## Ga4SiGeTe2 (I-4)
r2SCAN-L results
volume per atom: 26.2 Å³/atom

## TiRhAs (F-43m)
PBEsol+SOC results
harmonic mean of the directional hole effective masses: 0.585 m_0

## WZ AlAs
HSE06 hybrid DFT results
computed smallest direct gap: 2.541 eV
experiment: AlAs (F-43m): smallest direct gap 3.01 eV (300 K)

## In6NP4As (R3), +1% biaxial strain in the (0001) plane
DFT (PBEsol) results
remark: without LO-TO splitting
highest optical phonon frequency at Γ: 443 1/cm

## TiSiO4 (I-4m2)
DFT-LDA results
volume per atom: 9.9 Å³/atom

## Mg2RhIn3 (R-3m)
PET-MAD-S 1.6 (machine-learned potential) results
polycrystalline shear modulus in the Voigt-Reuss-Hill approximation: 28.57 GPa
Young's modulus (Voigt–Reuss–Hill average): 76.60 GPa
single-crystal elastic constant C11: 104.3 GPa
single-crystal elastic constant C12: 61.21 GPa
single-crystal elastic constant C13: 60.83 GPa
single-crystal elastic constant C33: 159.1 GPa

## GaAl2N3 (Immm), -1.6% uniaxial strain along [010]
DFT (PBEsol) results
lowest zone-centre optic mode frequency (negative when imaginary): 183.8 1/cm
isotropic average of the lattice thermal conductivity tensor at 300 K: 26.71 W/m·K
average lattice thermal conductivity of the isotopically pure crystal at 300 K: 26.91 W/m·K

## ZnAl2Se3S (Cm)
DFT (PBEsol) results
remark: doubtful
harmonic mean of the directional hole effective masses: 0.731 m_0

## TiTaW2Si2 (Fmm2)
r2SCAN meta-GGA results
intrinsic resistivity at 300 K: 48.2 μΩ-cm

## Pt3TeSSe4 (P3m1), +2% biaxial strain in the (0001) plane, other dimensions held
r2SCAN+D3(BJ) results
nearest-neighbor distance averaged over all atoms: 2.540 angstrom
shortest S–neighbor distance in the first coordination shell: 2.501 angstrom
longest S–neighbour distance in the first coordination sphere: 2.501 angstrom

## CaVBr5Cl (P1)
r2SCAN+rVV10 results
formation enthalpy: -1.69 eV atom⁻¹

## Zr6GaSi (P-6m2)
LAK results
electronic density of states near the Fermi level (within about 0.2 eV): 0.538 states/eV per atom

## TaNi2 (Cmmm)
PET-OMat-S (machine-learned potential) results
lowest zone-centre optic mode frequency (negative when imaginary): 86.69 1/cm

## ZrTiNbN3 (Imm2)
TM results
volume per atom: 10.8 Å³/atom

## InMoO4F (C2/m), +3% uniaxial strain along [001], other dimensions held
r2SCAN meta-GGA results
lowest zone-centre optic mode frequency (negative when imaginary): 27.19 1/cm
ε_∞ (isotropic average): 2.861
directionally averaged long-wavelength refractive index: 1.692

## MgLaNi2P2 (P-3m1), -1.5% biaxial strain in the (11-20) plane, other dimensions held
HSE06 hybrid DFT results
remark: without LO-TO splitting
highest optical phonon frequency at Γ: 344 1/cm

## Cu2MnZrO4 (Amm2)
HSE06 hybrid DFT results
total magnetic moment per atom: 0.00 μ_B/atom

## MgZnPb2As4 (I-4)
r2SCAN meta-GGA results
volume per atom: 27.9 Å³/atom

## HfSSe (P3m1), -1.6% biaxial strain in the (0001) plane
rVV10 results
remark: without LO-TO splitting
highest optical phonon frequency at Γ: 317 1/cm

## SrCuAgTe2 (I-4m2)
HSE06 hybrid DFT results
mass density: 6.454 g/cm3
nearest-neighbor distance averaged over all atoms: 2.949 angstrom
avg. distance from Ag to its 8 NNs: 2.903 angstrom
avg. distance from Cu to its 8 NNs: 2.903 angstrom

## ordered Fe3Sn0.5Ge0.5 (P4/mmm), on the lattice of Fe6GaGe
r2SCAN meta-GGA results
total magnetic moment per atom: 1.88 μ_B/atom

## MgNb2O6 (C2/m)
HSE12s+SOC results
remark: doubtful: the cells may differ in a second way, such as a distortion that only some of them made, so their differences needn't come from the stated change
volume per atom: 12.2 Å³/atom
experiment: MgNb2O6 (Pbcn): volume 11.31 Å³/atom (diffraction)

## MgZn5O6 (P-3m1), +1% uniaxial strain along [0001]
MACE-MPA-0 (machine-learned potential) results
strain energy: 0.746 meV atom⁻¹
σ_uniaxial (tensile > 0): 2.371 GPa

## ordered Mg0.8Cd0.2Te (R3m)
TM results
formation enthalpy: -0.73 eV atom⁻¹